DFT results

Task: estimate the PET-OMat-S (machine-learned potential) result for orthorhombic PdRuGe$_2$ (No. 31) ((100) biaxial strain, ε = +1.5%).
Answer: mean atomic volume 16 Å^3/atom

Q: What does DFT (LDA) give for cubic perovskite barium zirconate?
A: The softest optical mode frequency at q = 0 (negative if unstable) is 103.2 1/cm and the mean high-frequency relative permittivity is 4.928.
As measured, it has an electronic permittivity of 4.

Task: estimate the DFT (LDA) result for orthorhombic ordered W$_{0.5}$Mo$_{0.5}$ (No. 67).
Answer: mean atomic volume 15 Å^3/atom

Q: What does GFN1-xTB (tight binding) give for an isolated sheet of boron nitride (both in-plane lattice constants changed by +2.25%) (remark: without LO-TO splitting)?
A: The highest-frequency Γ mode without LO–TO splitting is 1125 1/cm.

Task: estimate the MACE-MPA-0 (machine-learned potential) result for rhombohedral BiKO$_2$ (No. 166).
Answer: mean atomic volume 18 Å^3/atom
As measured, BiKO2 (C2/c) has a volume of 18.92 Å³/atom (diffraction).

Task: estimate the vdW-DF-cx result for monoclinic NiCo$_3$Ge$_2$ (No. 6) (+3% shear deformation between [100] and [010]).
Answer: calculated band gap 0.0 eV

Task: estimate the PET-MAD-S 1.6 (machine-learned potential) result for orthorhombic Sn$_2$GaY$_2$As (No. 38) (remark: doubtful: it relaxed to a cell whose proportions differ from the given one's by over 8%).
Answer: formation energy -0.7 eV atom⁻¹

Task: estimate the PBE0@PBE result for wurtzite gallium phosphide (No. 186) ((10-10) biaxial strain, ε = -0.8%).
Answer: calculated band gap 2.6 eV
Experimentally, GaP (P63mc) has a band gap of 2.19 eV (nanostructure, film, 10 K, photoluminescence excitation).

Q: What does PW91 give for tetragonal Nb$_2$ZrBa$_3$O$_9$ (No. 123) (remark: doubtful: it includes the strain energy of another functional's geometry)?
A: The formation energy is -3.2 eV atom⁻¹.

Q: What does DFT (PBEsol) give for full-Heusler FeCo$_2$Ge (remark: doubtful)?
A: The density of electronic states g(E) within roughly 0.2 eV on either side of the Fermi level is 0.826 states/eV per atom and the spin polarization near E$_F$ is -53.55 %.

Task: estimate the PBE+D3(BJ) result for monoclinic TiTaS$_2$Se$_2$ (No. 12) ((100) biaxial strain, ε = +1.5%).
Answer: maximum distance from Ta to its first-shell neighbors 2.582 Å and relative change in the (100) interplanar spacing -0.596 %

Q: What does DFT (PBE) give for rhombohedral HfZrPb$_2$O$_6$ (No. 160) (uniaxially strained by +1.6% along [0001])?
A: The electron effective mass m* is 0.37 m0.

Task: estimate the rigid-ion Morse (force field) result for Ba2SrTi3O9 (Cmmm) (+1% biaxial strain in the (001) plane).
Answer: mean atomic volume 13 Å^3/atom

Q: What does LDA (VWN) give for orthorhombic NiHfSi$_2$ (No. 31)?
A: The density of electronic states g(E) within roughly 0.2 eV on either side of the Fermi level is 0.295 states/eV per atom.

Task: estimate the rigid-ion Morse (force field) result for trigonal Zn$_5$MgO$_6$ (No. 156) (+3% biaxial (10-10) strain at constant perpendicular cell length).
Answer: strain energy 18.59 meV atom⁻¹ and average in-plane stress (tensile positive) 7.936 GPa

Task: estimate the PET-OMAD-S (machine-learned potential) result for orthorhombic Nb$_3$HfSi$_4$ (No. 47).
Answer: formation energy -0.4 eV atom⁻¹